DFT results

As measured, GaN (P63mc) has a volume of 11.52 Å³/atom (diffraction). With GFN1-xTB (tight binding), we obtain for GaN (gallium nitride) (P4_2/mnm) a volume of 14 Å³/atom.
With GGA-PBEsol, we obtain for MgZnO2 (R3m) (-2% biaxial strain in the (0001) plane) a strain normal to the (0001) plane of 1.516 %.